GeSiO4 (P63mc) was studied in PBEsol, where its volume equals 18.9 Å³ per atom. Within r2SCAN, the strontium hafnium sulfide SrHfS3 (P3m1) is found to have a volume of 23.4 Å³ per atom. Within PBE, TaCo3 (R-3m) (+1.5% uniaxial strain along [0001]) is found to have a volume of 12.1 Å³ per atom. In the lab, unstrained TaCo3 (R-3m) shows a volume of 12.21 Å³/atom (diffraction). Within PET-OMat-S (machine-learned potential), CaMgH4 (P21/m) (-1.5% biaxial strain in the (010) plane) is found to have a volume of 10.5 Å³ per atom.